When lawsonite (CaAl2Si2O7(OH)2·H2O) (Cmcm) is calculated with optB88-vdW, the calculated minimum direct band gap is 5.30 eV. We ran r2SCANh on indium monoantimonide-I and found that its calculated minimum direct band gap is 0.47 eV. As measured, it has a band gap of 0.18 eV (cubic, 300 K). We ran DFT-HSE06 on chalcopyrite cadmium germanium diarsenide and found that its calculated minimum direct band gap is 0.44 eV. In experiments on it, the band gap is 0.53 eV. We ran mTASK on TlInP2Se6 (P-1) (on the r2SCAN+rVV10 structure) and found that its calculated minimum direct band gap is 2.65 eV. When CsTmCdTe3 (Cmcm) (on the r2SCAN+rVV10 structure) is calculated with TASK (remark: 4f levels left out), the calculated minimum direct band gap is 2.71 eV. As measured, CsTmCdTe3 (Cmcm) has a band gap of 2.01 eV (orthorhombic). When zinc-blende boron antimonide (on the r2SCAN structure) is calculated with DD-RSH-CAM with spin-orbit coupling, the calculated minimum direct band gap is 3.15 eV. When ZrGeTe4 (Cmc21) (on the r2SCAN+rVV10 structure) is calculated with LAK, the calculated minimum direct band gap is 0.63 eV. We ran HSE06 with spin-orbit coupling on BaHgSe2 (Pmc21) (on the r2SCAN+rVV10 structure) and found that its calculated minimum direct band gap is 1.53 eV. Experimentally, it has a band gap of 1.56 eV (optical diffuse reflectance spectroscopy). When wolframite InTaO4 (P2/c) is calculated with PBE0, the calculated minimum direct band gap is 6.29 eV. We ran HSE06 with spin-orbit coupling on orthorhombic lithium gallium disulfide (on the r2SCAN structure) and found that its calculated minimum direct band gap is 4.23 eV. In the lab, it shows an optical gap of 4.02 eV (at 80 K, from a Tauc plot of absorption, on a single crystal). We ran an optimally tuned hybrid with spin-orbit coupling on BaGa4Se7 (BGSe) (Pc) (on the r2SCAN+rVV10 structure) and found that its calculated minimum direct band gap is 3.03 eV. Experiment gives it a band gap of 2.64 eV. When elpasolite caesium silver bismuth chloride (on the r2SCAN+rVV10 structure) is calculated with LC-ωPBE, the calculated minimum direct band gap is 8.59 eV.